Computed values

According to SevenNet-l3i5 (machine-learned potential), hcp nickel has a mean atomic volume of 10.8 Å³/atom. Experiment gives Ni (Fm-3m) a volume of 10.94 Å³/atom (diffraction).

At the MACE-MPA-0 (machine-learned potential) level, Sr2IrO4 [P4/mmm] shows a mean atomic volume of 16.7 Å³/atom. In the lab, Sr2IrO4 (I41/acd) shows a volume of 13.89 Å³/atom (diffraction).

According to MACE-MPA-0 (machine-learned potential), RhSn2 [I4/mcm] (+1% biaxial strain in the (110) plane) has a mean atomic volume of 20.4 Å³/atom. In the lab, unstrained RhSn2 (I4/mcm) shows a volume of 19.25 Å³/atom (diffraction).

At the DFT-r2SCAN level, Cr3Ni [Pm-3n] shows a mean atomic volume of 11.0 Å³/atom.

According to DFT-HSE06, Ba2Ca2Zn2AsPBi2 [Cm] has a mean atomic volume of 29.6 Å³/atom.

At the DFT-r2SCAN level, strontium lead copper oxide (SrPbCu4O6) [C2/m, #12] (uniaxially strained by -1.5% along [100]) shows a mean atomic volume of 13.4 Å³/atom.

At the DFT-r2SCAN level, chalcopyrite magnesium silicon arsenide [I-42d, #122] (-1.5% (100) biaxial strain) shows a mean atomic volume of 23.0 Å³/atom.

At the DFT-HSE06 level, Ca2Y2O4IBr [P4mm] shows a mean atomic volume of 20.8 Å³/atom.

At the GAM level, Zr6NiIn2 [P-62m] shows a mean atomic volume of 22.0 Å³/atom.

At the DFT-HSE06 level, PtS [P42/m] (+1% biaxial strain in the (100) plane) shows a mean atomic volume of 17.2 Å³/atom. Experiment gives unstrained PtS (P42/mmc) a volume of 18.36 Å³/atom (diffraction).

At the r2SCAN+D3(BJ) level, C20H14P2O2 [P-1, #2] (remark: doubtful: the cell isn't fully relaxed) shows a mean atomic volume of 10.2 Å³/atom.

At the DFT (LDA) level, indium bismuth oxide (InBiO4) [Cmcm, #63] shows a mean atomic volume of 14.7 Å³/atom.

At the rSCAN level, lead tin selenide (PbSnSe3) [P4/mbm, #127] shows a mean atomic volume of 27.6 Å³/atom.

At the PET-OMat-S+D3(BJ) (machine-learned potential) level, Ga3NAs2 [I-4m2, #119] shows a mean atomic volume of 18.5 Å³/atom.

At the DFT (LDA) level, CoPt6In [P4/mmm] (remark: not the ground state) shows a mean atomic volume of 14.7 Å³/atom.

According to r2SCAN+D3(BJ), C9H6AuClN3PS3 [P-1] (at 4 GPa) has a mean atomic volume of 11.6 Å³/atom. Experiment gives C9H6AuClN3PS3 (P-1) at ambient pressure a volume of 14.09 Å³/atom (100 K, diffraction).

At the PET-OMat-S (machine-learned potential) level, V3Mn2Al intermetallic [P4/mmm, #123] shows a mean atomic volume of 12.7 Å³/atom.

At the PET-OMat-S (machine-learned potential) level, Mo2W2PdPt7 [Pmm2] shows a mean atomic volume of 15.4 Å³/atom.

According to SevenNet-0 (machine-learned potential), monoclinic yttrium oxide [C2/m, #12] (at p = 10 GPa) has a mean atomic volume of 13.2 Å³/atom. In experiments on Y2O3 (Ia-3) at ambient pressure, the volume is 14.89 Å³/atom (diffraction).

According to DFT (LDA), Pb3SnSe3Te [Amm2, #38] (-1% (001) biaxial strain) has a mean atomic volume of 27.7 Å³/atom.

At the PET-OMAD-S+D3(BJ) (machine-learned potential) level, In2AlTeSe2 [Cm, #8] (-2% (001) biaxial strain) shows a mean atomic volume of 27.0 Å³/atom.

At the MACE-MPA-0 (machine-learned potential) level, palladium copper boride (Pd6Cu2B) [Fm-3m, #225] (+1% (001) biaxial strain) shows a mean atomic volume of 14.2 Å³/atom.

According to DFT-HSE06, zinc lead mercury sulfide (Zn3PbHg2S6) [P1, #1] has a mean atomic volume of 24.0 Å³/atom.

At the DFT-PBEsol level, ScGe2 [Cmcm] (-0.8% biaxial strain in the (001) plane) shows a mean atomic volume of 17.6 Å³/atom.

According to MACE-MPA-0 (machine-learned potential), Hf4MoWPb2 intermetallic [P4/mmm, #123] (remark: doubtful: it relaxed to a cell whose proportions differ from the given one's by over 8%) has a mean atomic volume of 20.7 Å³/atom.

According to PET-MAD-S 1.6+D3(BJ) (machine-learned potential), Hf4Se5S3 [Pm] has a mean atomic volume of 24.4 Å³/atom.

According to DFT-HSE06, lead tin cadmium telluride (Pb3Sn2CdTe6) [C2/m, #12] (at p = 1.5 GPa) has a mean atomic volume of 31.6 Å³/atom.

According to DFT-PBEsol, hafnium niobium fluoride (HfNbF6) [Fm-3m, #225] has a mean atomic volume of 17.5 Å³/atom.

According to SevenNet-0 (machine-learned potential), SrIrRu intermetallic [Imma, #74] has a mean atomic volume of 19.5 Å³/atom.

According to PET-OMat-S+D3(BJ) (machine-learned potential), rubidium silver lanthanum chloride (Rb2AgLaCl6) [Fm-3m, #225] has a mean atomic volume of 32.0 Å³/atom.

According to DFT (LDA), VCoGe [P4/nmm] has a mean atomic volume of 13.8 Å³/atom.

According to DFT-r2SCAN, Pd6Au5Ag intermetallic [P2/m, #10] has a mean atomic volume of 16.1 Å³/atom.